Computed values

When ferroelectric lithium niobate (R3c, No. 161) is calculated with GGA-PBEsol, the unit-cell edge length a is 5.134 Å and the unit-cell parameter c is 13.82 Å. When it is measured, a = 5.148 Å (trigonal, single crystal). We ran GGA-PBEsol on CrCu2S8Ti3 (R-3m, No. 166) and found that its average volume per atom is 17 Å^3/atom. When the (10-11) surface of Y2TeO6 (R-3) (19.5 Å film) is calculated with HSE06@PBE, the calculated energy band gap is 4.7 eV. When the polar orthorhombic hafnia (100) surface (Pca2_1, No. 29) (5.3 Å film) is calculated with HSE03, the ionization energy is 8.2 eV. We ran PET-OMat-S (machine-learned potential) on the thortveitite-type indium disilicate (110) surface (10.4 Å film) and found that its surface energy σ is 0.8 J/m². We ran r²SCAN on Mg2ZnAl2Si3N8 (Pm) (remark: doubtful: it includes the strain energy of another functional's geometry) and found that its heat of formation is -1.2 eV per atom. We ran r2SCAN+rVV10 on 4H-lead(II) iodide and found that its average volume per atom is 42 Å^3/atom. In experiments on PbI2 (P63mc), the volume is 41.84 Å³/atom (diffraction). When the (11-20) surface of InGa2AlAs4 (R3m) (10.3 Å film) is calculated with AM05 (remark: doubtful: it includes the strain energy of another functional's geometry), the surface energy σ is 0.6 J/m². We ran LDA on the Au4Cr (110) surface (I4/m, No. 87) (13.8 Å film) (remark: doubtful: it includes the strain energy of another functional's geometry) and found that its surface energy σ is 1.6 J/m². We ran LDA on a two-dimensional crystal of ordered WS0.5Se1.5 (Pmc2_1, No. 26) (1 layer) (remark: doubtful) and found that its ionization energy is 5.7 eV. We ran LDA on a two-dimensional crystal of SSeSn (P1, No. 1) (1 layer) (remark: doubtful) and found that its ionization energy is 6.6 eV. When ordered Ga0.5Al0.5N (R-3m, No. 166) is calculated with PET-OMAD-S (machine-learned potential), the average volume per atom is 9 Å^3/atom. We ran MACE-MPA-0 (machine-learned potential) on neutral Ti_i in ordered PbZr0.5Ti0.5O3 (Pm, No. 6) (30-atom cell, from the pure elements) (remark: doubtful: it relaxed to a cell whose proportions differ from the given one's by over 8%) and found that its energy of formation is 0.6 eV. We ran PBEsol0 on Al_Sn in tin disulfide (Fd-3m, No. 227) (12.5% Al) and found that its calculated largest E_g near the Fermi energy is 1.622 eV and its calculated HOMO-LUMO gap is 0.000 eV. As measured, SnS2 (P-3m1) has a band gap of 2.2 eV (n-type). We ran GGA-PBE on a slab model of the (110) surface of indium arsenide (about 13 Å thick, with P for the outermost As) and found that its calculated energy band gap is 0.5 eV. When neutral V_B in a sheet of boron phosphide (32-atom cell) is calculated with GGA-PBE (remark: doubtful), the total spin magnetic moment of the cell is 1 μ_B. When the As2BeSn (11-20) surface (R3m, No. 160) (4.0 Å film) is calculated with GGA-PBE, the EA is 4.4 eV. When the (110) surface of Fe2CoNi (P4/mmm) (6.2 Å film) is calculated with revPBE, the magnetization M is 2.1 μB/atom. We ran vdW-DF2 on the chalcopyrite copper gallium diselenide (110) surface (5.9 Å film) (remark: doubtful: it includes the strain energy of another functional's geometry) and found that its surface energy σ is 0.4 J/m². When the delafossite CuO2Y (11-20) surface (R-3m, No. 166) (3.5 Å film) is calculated with r2SCAN+rVV10, the EA is 2.2 eV. We ran GGA-PBE on the B2 AlIr (110) surface (10.6 Å film) (remark: doubtful: it includes the strain energy of another functional's geometry) and found that its surface energy σ is 1.8 J/m². We ran PET-OMat-S (machine-learned potential) on PdSi6Sr2Zn (Cm, No. 8) (remark: without LO-TO splitting) and found that its highest phonon wavenumber at q = 0 (without LO–TO splitting) is 335 1/cm. We ran LDA on GaO3Y (I4/mcm, No. 140) and found that its heat of formation is -3.0 eV per atom. When Hf4C3N (Pm-3m) is calculated with GGA-PBE, the density of electronic states g(E) within roughly 0.4 eV on either side of the Fermi level is 0.178 states/eV per atom, the isotropic shear modulus μ (Hill approximation) is 191.0 GPa, the Young's modulus (Voigt–Reuss–Hill average) is 454.1 GPa, the mixing energy relative to HfN and HfC in the Fm-3m structure is -58.58 meV atom⁻¹, the Poisson's ratio ν_H in the Hill approximation is 0.189 and the longitudinal wave velocity of the polycrystalline aggregate is 6.234 km/s. We ran HSE on a vanadium atom occupying a manganese lattice site in Li2MgMn3O8 (R-3m, No. 166) (1 in 6) and found that its calculated HOMO-LUMO gap is 2.094 eV, its total spin magnetic moment of the cell is 16 μ_B and its maximum atom-resolved spin moment is 2.713 μ_B. When S2Se2SnZr (Pm, No. 6) is calculated with rev-vdW-DF2, the average volume per atom is 25 Å^3/atom. We ran GGA-PBE on P_Se in zinc selenide (I-4m2, No. 119) (under -1% of biaxial strain in the (001) plane, 1 in 16) and found that its unit-cell edge length a is 4.012 Å, its unit-cell parameter c is 5.750 Å, its ⟨d_NN⟩ (dopant site, 4-fold coordination) is 2.322 Å and its per-atom volume change ΔV/V_0 is -0.643 %. We ran GGA-PBE on the (110) surface of MnPdNiAl (P4mm) (6.3 Å film) and found that its average nearest-neighbor distance ⟨d_NN⟩ is 2.490 Å, its slab thickness d between the centres of the outermost atoms is 4.349 Å and its shortest interatomic distance is 2.378 Å. When the ordered Cd0.5Hg0.5S0.5Se0.5 (11-20) surface (P3m1, No. 156) (8.6 Å film) is calculated with GGA-PBE, the EA is 4.6 eV. When the tetragonal lithium indium oxide (110) surface (9.2 Å film) is calculated with r²SCAN, the average nearest-neighbor distance ⟨d_NN⟩ is 1.998 Å, the slab thickness d between the centres of the outermost atoms is 7.612 Å and the shortest interatomic distance is 1.888 Å. We ran GGA-PBEsol on the GaN3Sc2 (010) surface (Immm, No. 71) (6.8 Å film) and found that its ionization energy is 4.1 eV. We ran GGA-PBE on the rock-salt yttrium antimonide (001) surface (Fm-3m, No. 225) (9.3 Å film) and found that its density of electronic states g(E) within roughly 0.2 eV on either side of the Fermi level is 0.121 states/eV per atom.